## La3Sb2S (P-3m1)
r2SCAN+rVV10 results
E_f: -1.8 eV per atom

## La2RuPd (P4/mmm)
r2SCAN results
E_f: -0.5 eV per atom

## HgBi2 (C2/c)
r2SCAN+rVV10 results
E_f: 0.1 eV per atom

## CaPtIn5 (P4/mmm)
r2SCAN results
E_f: -0.5 eV per atom

## CuAg6Zn5 (Immm)
r2SCAN results
E_f: 0.0 eV per atom

## C6H8N2O2 (P21/c)
r2SCAN+rVV10 results
E_f: -0.1 eV per atom

## W4Rh5Zn (P4/mmm)
r2SCAN results
E_f: -0.2 eV per atom

## NaIO3 (Pnma)
r2SCAN results
E_f: -1.0 eV per atom
experimental value: formation enthalpy -481.8 kJ/mol, or -0.9987 eV/atom (298.15 K, National Bureau of Standards evaluation of thermochemical measurements)